| formula | symmetry | system | expt. | method | result |
|---|---|---|---|---|---|
| ordered K0.25Na0.75S | P-3m1, no. 164 | temperature: 300 | - | Boltzmann equation in r2SCAN | mean lattice thermal conductivity in r2SCAN at 300 K 1.58 W/(m K) |
| β-lithium metatitanate | C2/c, no. 15 | temperature: 300 | thermal conductivity 3 W/(m K) (polycrystal, 300 K, laser flash diffusivity and heat capacity) | Boltzmann equation in r2SCAN | mean lattice thermal conductivity in r2SCAN at 300 K 3 W/(m K); lattice thermal conductivity in its worst direction at 300 K by the Boltzmann equation in r2SCAN 2.28 W/(m K); ratio of the best direction's lattice thermal conductivity to the worst's at 300 K by the Boltzmann equation in r2SCAN 1.49; mean width of the phonons, as a share of their frequency, at 300 K by the Boltzmann equation in r2SCAN 7.0 % |
| LaO12Sb5 | R-3m, no. 166 | - | - | Boltzmann equation in r2SCAN | mean lattice thermal conductivity in r2SCAN at 300 K 5.3 W/(m K) |
| zinc fluoride | Pa-3, no. 205 | temperature: 300 | - | Boltzmann equation in r2SCAN | mean lattice thermal conductivity in r2SCAN at 300 K 4.71 W/(m K) |
| BiCaK | Pnma, no. 62 | temperature: 300 | - | Boltzmann equation in r2SCAN | mean lattice thermal conductivity in r2SCAN at 300 K 1.38 W/(m K) |
| sodium antimonate | Fd-3m, no. 227 | - | - | Boltzmann equation in r2SCAN | mean lattice thermal conductivity in r2SCAN at 300 K 3.77 W/(m K) |
| gallium fluoride | R-3c, no. 167 | - | - | Boltzmann equation in r2SCAN | mean lattice thermal conductivity in r2SCAN at 300 K 11.71 W/(m K) |
| rhodium(III) sulfide | R-3c, no. 167 | temperature: 300 | - | Boltzmann equation in r2SCAN | mean lattice thermal conductivity in r2SCAN at 300 K 26.01 W/(m K) |